Calculated properties

## Nb4AuInC2 in P-6m2
r2SCAN results
zz component of the Au electric-field-gradient tensor in its principal axis system: -35.4 ×10²¹ V/m²
asymmetry parameter of the electric field gradient at Au: 0.00
magnitude of e²qQ/h at the Au site: 469 MHz
highest NQR transition frequency for Au: 234 MHz

## ZrCo2Ga5 in I4/mmm, No. 139
r2SCAN + spin-orbit coupling results
Zr orbital magnetic moment (spin quantization axis along c): 0.002 Bohr magnetons
Co orbital magnetic moment (spin quantization axis along c): 0.019 Bohr magnetons
μ_orb of Zr (spins ∥ a): 0.000 Bohr magnetons
μ_orb of Co (spins ∥ a): 0.018 Bohr magnetons

## P4mm BaTiO3(210) on Pm-3m CsBr(110)
r2SCAN+rVV10 results
interface dipole (ID): 0.35 eV

## Y3FeGa3Sn2 in P-62m, No. 189
r2SCAN results
Curie–Weiss temperature: -751 K

## Cu3AsSeS3 in Cm, No. 8
GW (G₀W₀@HSE06) results
theoretical direct band gap: 0.74 eV

## Ba6SnNb4O18 in R-3m, Ti on Nb's site, site 6c at 0 0 0.28, in the growth that favours it most
r2SCAN with HSE06 band edges results
formation energy with the Fermi level at midgap: 0.07 eV

## Ba3W2O9 in R-3c, No. 167, Ba self-interstitial, in the growth that favours it most
r2SCAN with HSE06 band edges results
formation energy with the Fermi level at midgap: 3.91 eV

## Ti0.8Y0.2O1.9/GaN interface
r2SCAN results
remark: a learned potential made the glass
density of the insulating layer: 3.843 g/cc
high-frequency dielectric constant of the insulator: 4.634

## NaZn(CO3)(OH) in Pc, No. 7
r2SCAN results
H a-axis RMS displacement at 298 K: 0.167 Å
b-axis RMS displacement of H at 298 K: 0.157 Å
root-mean-square displacement of hydrogen along the c axis at 298 K: 0.143 Å
C a-axis RMS displacement at 298 K: 0.113 Å
b-axis RMS displacement of C at 298 K: 0.100 Å
root-mean-square displacement of carbon along the c axis at 298 K: 0.094 Å

## Ca4IrSb in C2/c, No. 15, 193Ir Mössbauer effect
r2SCAN results
δIS (Ir, rel. to Ir metal): 1.55 mm/s
iridium quadrupole splitting Δ: -4.87 mm/s
zz component of the Ir electric-field-gradient tensor in its principal axis system: -30.7 ×10²¹ V/m²
asymmetry parameter of the electric field gradient at Ir: 0.41

## R-3m Pt2Te3(0001) on Fd-3m Si(111)
r2SCAN+rVV10 results
remark: this method failed a lab check: work of separation
interfacial work of separation: 1.15 J/m^2

## amorphous Al0.7Tm0.3O1.5 on monolayer WSe2
r2SCAN results
remark: a learned potential made the glass; this method failed its lab check
density of the insulating layer: 5.060 g/cc
high-frequency dielectric constant of the insulator: 3.001

## MgHgSe2 in Cm
r2SCAN+rVV10 results
one-dimensional rms displacement of Mg atoms at 298 K: 0.128 Å
one-dimensional rms displacement of Hg atoms at 298 K: 0.159 Å
one-dimensional rms displacement of Se atoms at 298 K: 0.116 Å

## CaPdSeO6 in P312, No. 149
r2SCAN results
polaron effective mass m*p (electron): 7.1 m_0
effective mass of the hole polaron: 13 m_0

## Sr6GaN5 in P63/mcm
HSE06 + spin-orbit coupling results
intrinsic a-axis thermopower at 600 K: -883 uV/K
Seebeck coefficient Sc of the undoped material at 600 K: -921 uV/K

## BaGa2SiS6 in P1, No. 1
r2SCAN results
Ba a-axis RMS displacement at 298 K: 0.143 Å
b-axis RMS displacement of Ba at 298 K: 0.147 Å
root-mean-square displacement of barium along the c axis at 298 K: 0.143 Å
Ga a-axis RMS displacement at 298 K: 0.105 Å
b-axis RMS displacement of Ga at 298 K: 0.099 Å
root-mean-square displacement of gallium along the c axis at 298 K: 0.097 Å

## CaAu3Si in P4/nmm, No. 129
r2SCAN results
zz component of the Si electric-field-gradient tensor in its principal axis system: 0.63 ×10²¹ V/m²

## tetragonal germania, Mn-on-Ge substitution, in the growth that favours it most
r2SCAN with HSE06 band edges results
formation energy with the Fermi level at midgap: 0.07 eV

## Sr3Ir4Ge4 in I-43m, No. 217, 193Ir Mössbauer effect
r2SCAN results
iridium quadrupole splitting Δ: -0.67 mm/s
zz component of the Ir electric-field-gradient tensor in its principal axis system: -4.35 ×10²¹ V/m²
asymmetry parameter of the electric field gradient at Ir: 0.00

## sulvanite-type copper tantalum selenide
GW (G₀W₀@r2SCAN) results
theoretical E_gap: 2.65 eV
experiment: band gap = 2.35 eV

## RbOsCl6 in R-3m, No. 166
r2SCAN + spin-orbit coupling results
Os orbital magnetic moment (spin quantization axis along c): -0.024 Bohr magnetons
Cl orbital magnetic moment (spin quantization axis along c): 0.016 Bohr magnetons
μ_orb of Os (spins ∥ a): -0.025 Bohr magnetons
μ_orb of Cl (spins ∥ a): 0.013 Bohr magnetons

## CsV2Cl6 in C2/m, No. 12
r2SCAN results
Curie point temperature: 50 K
mean-field critical temperature: 126 K
Curie–Weiss temperature: 126 K
bandwidth of the spin-wave dispersion: 50 meV
spin-wave stiffness coefficient: 25 meV Å²
A_exch: 0.19 pJ/m

## HfIrPd2 in P4/mmm
r2SCAN results
zz component of the Hf electric-field-gradient tensor in its principal axis system: 6.96 ×10²¹ V/m²
magnitude of e²qQ/h at the Hf site: 567 MHz
highest NQR transition frequency for Hf: 122 MHz
zz component of the Ir electric-field-gradient tensor in its principal axis system: -10.3 ×10²¹ V/m²
asymmetry parameter of the electric field gradient at Ir: 0.00

## CaHfAu2 in P4/mmm, No. 123, 197Au Mössbauer effect
r2SCAN results
gold quadrupole splitting Δ: -0.45 mm/s
zz component of the Au electric-field-gradient tensor in its principal axis system: -4.27 ×10²¹ V/m²
asymmetry parameter of the electric field gradient at Au: 0.00